First-principles data

## cubic Laves phase MgCu₂, -1.5% (111) biaxial strain
EAM (force field) results
cell volume per atom: 15.0 A^3/atom
observed: unstrained MgCu2 (Fd-3m): volume = 14.42 Å³/atom (diffraction)

## barium tin oxide BaSnO₂ (#99)
LDA results
cell volume per atom: 17.3 A^3/atom

## B₆N₅Sb (#189)
rev-vdW-DF2 results
cell volume per atom: 10.9 A^3/atom

## LaCuSi (P63/mmc)
PET-OMat-S (machine-learned potential) results
cell volume per atom: 21.4 A^3/atom
observed: volume = 21.41 Å³/atom (diffraction)

## B₂AsSb (#115), -2% (001) biaxial strain
LDA results
cell volume per atom: 15.0 A^3/atom

## barium calcium antimonide BaCa₂Sb₂ (#164)
PBE results
cell volume per atom: 39.9 A^3/atom

## hafnium gold copper silicide Hf₂AuCuSi₄ (#115), +1.6% (110) biaxial strain
PBEsol results
cell volume per atom: 15.9 A^3/atom

## K3W4O12 (Im-3m), at 12 GPa
r2SCAN results
cell volume per atom: 11.8 A^3/atom

## yttrium scandium indium nitride YSc₄InN₆ (#99)
PBEsol results
cell volume per atom: 12.0 A^3/atom

## Fe (I4/mmm), +0.8% uniaxial strain along [100]
r2SCAN results
cell volume per atom: 11.5 A^3/atom
observed: unstrained Fe (Im-3m): volume = 11.77 Å³/atom (300 K, diffraction)

## lead zinc telluride Pb₂ZnTe₃ (#139), 1 GPa
PBE results
cell volume per atom: 31.3 A^3/atom

## tantalum molybdenum carbide Ta₄MoC₅ (#166)
PBEsol results
cell volume per atom: 10.8 A^3/atom

## iron copper antimonide Fe₂CuSb (#121)
PBE results
cell volume per atom: 15.1 A^3/atom

## CuPt-ordered In₀.₅Ga₀.₅As, +3% (0001) biaxial strain
PBEsol results
cell volume per atom: 26.6 A^3/atom

## NaZnF3 (Pnma), -1.5% biaxial strain in the (001) plane
CHGNet 0.3.0 (machine-learned potential) results
cell volume per atom: 12.1 A^3/atom
observed: unstrained NaZnF3 (Pnma): volume = 11.72 Å³/atom (293 K, diffraction)

## Sc₂Al₃B₃N₈ (#6), 8 GPa
MACE-MPA-0 (machine-learned potential) results
cell volume per atom: 9.2 A^3/atom

## hafnium zirconium nitride HfZr₂N₃ (#164), -1% (0001) biaxial strain
SevenNet-l3i5 (machine-learned potential) results
cell volume per atom: 12.0 A^3/atom

## Cd₃S₂Se (#146)
r2SCAN results
cell volume per atom: 26.6 A^3/atom

## RhNiAl₂ intermetallic (#123), 6 GPa
PBE results
cell volume per atom: 12.5 A^3/atom

## InCuO (Cmme), at 2.5 GPa
PBEsol results
cell volume per atom: 15.6 A^3/atom

## WReSe₂Te₂ (#156)
PBE+D3(BJ) results
cell volume per atom: 21.5 A^3/atom

## B2 TiRu (#221), 10 GPa
PBEsol results
cell volume per atom: 13.6 A^3/atom
observed: TiRu (Pm-3m) at ambient pressure: volume = 14.42 Å³/atom (diffraction)

## indium aluminum phosphide InAl₅P₆ (#8)
GFN1-xTB (tight binding) results
cell volume per atom: 22.3 A^3/atom

## Sc4C2TeSe (R3m)
PBEsol results
cell volume per atom: 21.7 A^3/atom